Simulation summary

[DFT (r2SCAN)] ilmenite AgSbO3 (R-3), no spin: computed band gap = 0.67 eV [experiment: AgSbO3 (ilmenite, R-3): band gap = 2.5 eV (ceramic, 300 K, spectroscopic ellipsometry)]
[DFT (r2SCAN)] Ni4Fe3Zr2(20-1) slab (#12): γ_surf = 2.16 J/m2